First-principles data

PET-MAD-S 1.6 (machine-learned potential) predicts that TaAsTe in No. 71 has a volume of 21.0 Å³ per atom.
PBEsol predicts that ordered Cd0.2Hg0.4Zn0.4Se in No. 160 (R3m order with 0% unlike pairs) has a volume of 26.2 Å³ per atom.
EAM (force field) gives TiNiCo2 in No. 123 (at 2.5 GPa) a volume of 12.3 Å³ per atom.
Measurements on MgSiO3 (Pbca) find a volume of 10.42 Å³/atom (diffraction). PET-MAD-S 1.6 (machine-learned potential) predicts that high-pressure clinoenstatite (magnesium metasilicate) has a volume of 10.1 Å³ per atom.
PBEsol gives CuAgCdGeSe2Te2 in No. 1 (-2% uniaxial strain along [010]) a volume of 26.6 Å³ per atom.
PBEsol predicts that MgSc2Ni in No. 123 has a volume of 19.2 Å³ per atom.
PBEsol gives Co3Pt2Pd5 in No. 123 a volume of 13.5 Å³ per atom.
SevenNet-l3i5 (machine-learned potential) predicts that Ti6W5Co in No. 71 has a volume of 15.6 Å³ per atom.
PBEsol predicts that Nb2V2Pt in P2/m has a volume of 15.1 Å³ per atom.
SevenNet-l3i5 (machine-learned potential) gives LuCo2As2 in No. 139 a volume of 15.7 Å³ per atom.
r²SCAN predicts that LuV2O6 in No. 12 has a volume of 13.8 Å³ per atom.
When C14H8N2 (P21) is measured, the volume is 10.79 Å³/atom (173 K, diffraction). rVV10 gives C14H8N2 in No. 4 (remark: doubtful: two programs disagree under rVV10) a volume of 10.1 Å³ per atom.
MACE-MPA-0 (machine-learned potential) predicts that Mn5In in Cmmm (+2% uniaxial strain along [010]) has a volume of 13.2 Å³ per atom.
rev-vdW-DF2 gives Ge2Bi2S2Te3 in No. 160 (+1.6% biaxial strain in the (0001) plane) a volume of 28.9 Å³ per atom.
Experiment gives unstrained C6H8O4 (P1) a volume of 9.21 Å³/atom (293 K, diffraction). r²SCAN+D3(BJ) gives C6H8O4 in No. 1 (+3.6% biaxial strain in the (010) plane) a volume of 8.9 Å³ per atom.
MACE-MPA-0 (machine-learned potential) gives Zn2PbSe4 in No. 82 a volume of 27.3 Å³ per atom.